compound & space group & functional & result & observed \\
\hline
Ti2Nb3Pd & P-1 & r²SCAN & volume per atom 17 A^3/atom & - \\
ZnPtTeO$_{6}$ & P$\bar{3}$1c & r²SCAN & B$_{0}$ 150 GPa & - \\
Na$_{6}$O(AsO$_{4}$)Cl & F$\bar{4}$3m & r²SCAN & electron density-of-states effective mass 0.44 m0; effective conduction band density of states (300 K) 7.4e+18 cm^-3; energy separation between the two lowest conduction bands 2.95 eV; energy separation ΔE to the next valence band 0.00 eV & - \\
Ba2Pd3ZnGa4 & P-4m2 & r²SCAN & lightness (L*) 86; CIE a* -5; CIELAB yellow-blue coordinate b* 11; colour coordinate C* (CIELAB) 12 & - \\
Ba4Y2Cu5PdO14 & Fmmm & r²SCAN+U & heat of formation -2.1 eV/atom & - \\
Ni$_{2}$InSi & P6$_{3}$/mmc & r²SCAN & occupation n_3d per Ni atom 8.9; occupied Ni 3d band center relative to the Fermi level -2.40 eV; occupation n_5s per In atom 1.1; occupied In 5s band center relative to the Fermi level -6.54 eV; occupation n_5p per In atom 2.3; occupied In 5p band center relative to the Fermi level -4.22 eV & - \\
Ba$_{2}$PtIn$_{2}$ & C2/m & r²SCAN & reflectance at a wavelength of 450 nm 41 %; reflectance at a wavelength of 550 nm 44 %; reflectance at a wavelength of 633 nm 50 %; reflectance at a wavelength of 650 nm 50 % & - \\
CrCo$_{2}$ZnN & P4/mmm & r²SCAN & volume-normalised absorption cross-section of a small spherical particle in water over 400–700 nm 16 μm²/μm³; volume-normalised absorption cross-section of a small spherical particle in water over 700–1350 nm 4.5 μm²/μm³ & - \\
6-MnP$_{4}$ & - & r²SCAN & nearest-neighbour P–P distance 2.18 Å; minimum Mn–P interatomic distance 2.20 Å & - \\
C$_{10}$H$_{12}$CuN$_{4}$O$_{6}$ & P$\bar{1}$ & r²SCAN+rVV10 & occupation n_2p per N atom 3.7; centroid of the occupied N 2p PDOS (E$_{VBM}$ = 0) -5.58 eV; occupation n_1s per H atom 0.5; centroid of the occupied H 1s PDOS (E$_{VBM}$ = 0) -6.83 eV & - \\
Ti$_{5}$P$_{3}$ & P6$_{3}$/mcm & r²SCAN & width of the energy range where the principal components of Re ε differ in sign 0.00 eV; mean imaginary dielectric constant ε₂ due to interband transitions at wavelengths of 800 to 2500 nm 43 & - \\
Li$_{2}$PbGeS$_{4}$ & I$\bar{4}$2m & GW (G0W0 from r²SCAN) & calculated band gap E$_{g}$ 3.5 eV & band gap = 2.41 eV \\
Zr$_{6}$FeSe$_{2}$ & P$\bar{6}$2m & r²SCAN & occupation n_4d per Zr atom 3.2; occupied Zr 4d band center relative to the Fermi level -1.86 eV; occupation n_3d per Fe atom 6.8; occupied Fe 3d band center relative to the Fermi level -2.18 eV; occupation n_4p per Se atom 4.4; occupied Se 4p band center relative to the Fermi level -5.61 eV & - \\
Fr$_{2}$PtPo$_{2}$ & Immm & r²SCAN+rVV10 shifted to the HSE06 gap & calculated onset energy in excess of the band gap E$_{g}$ 0.60 eV; photon energy at which the direct absorption coefficient reaches 10 μm⁻¹ 2.27 eV; coefficient of direct absorption for 589 nm light 3.1 per μm; ideal solar cell efficiency η (thickness L = 0.5 μm, direct absorption) 15.6 % & - \\
CaAgCoCl5 & C2/c & r²SCAN+U+rVV10 & volume per atom 26 A^3/atom & - \\
Ca2YAg9 & R-3m & r²SCAN & plasma frequency ω$_{p}$ 4.56 eV; root-mean-square Fermi velocity 5.72 ×10⁵ m/s; ρλ 14.9 ×10⁻¹⁶ Ω m²; min. plasma freq. 4.13 eV; largest principal plasma frequency 5.33 eV; ρ$_{0λ}$ along the best axis 11.4 ×10⁻¹⁶ Ω m² & - \\